compound; symmetry; case; method; result; observed
V2WO6; P42/mnm; -; GW (G0W0 from r2SCAN); "calculated minimum direct band gap 0.65 eV; bandgap calculated with spin–orbit coupling (SOC) 0.55 eV"; -
cubic AgCl6Cs2In; -; -; GW (G0W0 from r2SCAN); "calculated minimum direct band gap 3.36 eV; bandgap calculated with spin–orbit coupling (SOC) 3.35 eV; calculated minimum direct band gap with spin-orbit coupling 3.35 eV"; -
K8I3Br4; C2/m; -; HSE06 hybrid DFT; "calculated minimum direct band gap 0.86 eV; bandgap calculated with spin–orbit coupling (SOC) 0.56 eV"; -
Cu2MgSnSe4; P-42m; -; GW (G0W0 from HSE06); calculated minimum direct band gap 0.94 eV; -
PS2Sr4; Cmcm; -; HSE06 hybrid DFT; calculated minimum direct band gap 0.65 eV; -
RbMnS2; C2/c; -; HSE06 hybrid DFT; calculated minimum direct band gap 1.14 eV; -
Cu2S2SeSi; Imm2; -; GW (G0W0 from r2SCAN); "calculated minimum direct band gap 1.42 eV; Z factor at the valence band edge 0.71; spectral weight of the quasiparticle peak at the CBM 0.77; bandgap calculated with spin–orbit coupling (SOC) 1.38 eV; calculated minimum direct band gap with spin-orbit coupling 1.42 eV"; -
Ba4C2CuNaO10; I-42m; -; GW (G0W0 from r2SCAN); "calculated minimum direct band gap 3.89 eV; Z factor at the valence band edge 0.73; spectral weight of the quasiparticle peak at the CBM 0.74; bandgap calculated with spin–orbit coupling (SOC) 3.13 eV; calculated minimum direct band gap with spin-orbit coupling 3.87 eV"; -
AgCl6Cs2Sb double perovskite; -; r2SCAN+rVV10 optimized structure; G0W0 from r2SCAN, plus r2SCAN's shift by spin-orbit coupling; calculated minimum direct band gap 3.91 eV; -
permingeatite (Cu3SbSe4); -; HSE06-optimized structure; G0W0 from HSE06; calculated minimum direct band gap 0.36 eV; band gap = 0.31 eV
CeCu2LaO2S2; P4mm; -; HSE06 hybrid DFT; calculated minimum direct band gap 2.70 eV; -
monoclinic La2O7Ti2; -; r²SCAN-relaxed geometry; G0W0 from r2SCAN; calculated minimum direct band gap 4.63 eV; band gap = 3.8 eV (monoclinic perovskite)